Simulation summary

Task: estimate the HSE06 result for ZnIn3AsS4 (space group P1, #1).
Answer: atomic volume 26 A^3/atom

Task: estimate the PBEsol result for NiCu2 (space group I4/mmm, #139) (-2.4% uniaxial strain along [110]) (remark: without LO-TO splitting).
Answer: ω_max(Γ) 262 cm⁻¹

Q: What does r2SCAN give for Mn2AlB2 MAB phase (space group Cmmm)?
A: The cell length a is 2.868 angstrom, the cell length b is 11.04 angstrom, the c-axis lattice parameter is 2.813 angstrom, the theoretical density is 5.908 g/cm3, the average nearest-neighbor distance is 1.994 angstrom and the minimum distance from Mn to its nearest neighbors is 2.112 angstrom.
Measurements on it find a = 2.921, b = 11.071, c = 2.897 Å (single crystal, 296 K, single-crystal X-ray diffraction, on the paper's own axes).

Q: What does SCAN+rVV10 give for BiSbIn2O6 (space group Pmn21) (+2% uniaxial strain along [001], other dimensions held)?
A: The theoretical minimum direct band gap is 2.335 eV.